Computed values

## TiN
SevenNet-0 (machine-learned potential) results
ΔH_f: -1.80 eV per atom
measured: formation enthalpy -338 kJ/mol (cubic, 298 K)

## Ti₂W₂CoCu₃ in I4mm, tetragonal
DFT-r2SCAN results
remark: doubtful: it includes the strain energy of another functional's geometry
ΔH_f: 0.11 eV per atom

## HfNb₅N₆ in Cmmm, orthorhombic
PET-OMAD-S (machine-learned potential) results
ΔH_f: -1.32 eV per atom

## GdPt2 in Fd-3m
DFT-PBEsol results
ΔH_f: -1.11 eV per atom
measured: formation enthalpy -299.9 kJ/mol (powder, direct synthesis calorimetry)

## Ag2PdSnO4 in I-4m2
AM05 results
ΔH_f: -0.56 eV per atom

## RuNbO₄ in Cmmm, orthorhombic
DFT-PBEsol results
ΔH_f: -1.87 eV per atom

## MgZn₇O₈ in Amm2, orthorhombic
MACE-MPA-0 (machine-learned potential) results
ΔH_f: -1.72 eV per atom

## MoReS₄ in P6̄m2, hexagonal
rev-vdW-DF2 results
ΔH_f: -0.71 eV per atom

## GaIn₃O₆ in R3, rhombohedral
SevenNet-0 (machine-learned potential) results
ΔH_f: -1.64 eV per atom

## CoPtNi₂Si₄ in Pm, monoclinic
rSCAN results
remark: doubtful: it includes the strain energy of another functional's geometry
ΔH_f: -0.49 eV per atom

## LuCo₃Pt₂Sb in R3̄m, rhombohedral
DFT-PBE results
ΔH_f: -0.45 eV per atom

## RuIr2NbO8 in Cmm2
vdW-DF-cx results
remark: doubtful: it includes the strain energy of another functional's geometry
ΔH_f: -1.51 eV per atom

## Al3P2Sb in P3m1
r2SCAN+rVV10 results
remark: doubtful: it includes the strain energy of another functional's geometry
ΔH_f: -0.48 eV per atom

## LaScAl₂O₆ in R32, rhombohedral
SevenNet-0 (machine-learned potential) results
ΔH_f: -3.23 eV per atom

## Co₃Sn₃Si in Cm, monoclinic
WC results
remark: doubtful: it includes the strain energy of another functional's geometry
ΔH_f: -0.17 eV per atom

## Ba₂TiZrO₆ in P4/mmm, tetragonal
DFT-PBE results
remark: doubtful: it includes the strain energy of another functional's geometry
ΔH_f: -3.16 eV per atom

## Ni₉Cd₃O₁₆ in C2, monoclinic
PBE+U results
ΔH_f: -1.07 eV per atom

## Cd2SSe in Cm, Cm order with 44% unlike pairs
PET-OMAD-S (machine-learned potential) results
ΔH_f: -0.59 eV per atom

## CSi₃ in R3, rhombohedral
DFT-PBEsol results
remark: doubtful: it includes the strain energy of another functional's geometry
ΔH_f: 0.22 eV per atom

## MnFePt₃Ni₃ in Pmm2, orthorhombic
vdW-DF results
remark: doubtful: it includes the strain energy of another functional's geometry
ΔH_f: -0.19 eV per atom

## GaAlN2 in P3m1, P3m1 order with 38% unlike pairs
DFT-PBEsol results
ΔH_f: -1.07 eV per atom

## Nd₃Cr₁₁B₄ in Cmmm, orthorhombic
DFT-PBE results
ΔH_f: 0.14 eV per atom

## WCo₂ in Fd3̄m, cubic
PET-OMat-S (machine-learned potential) results
ΔH_f: 0.02 eV per atom

## Ge2InSb3Se8 in C222
DFT-PBE results
remark: doubtful: it includes the strain energy of another functional's geometry
ΔH_f: -0.14 eV per atom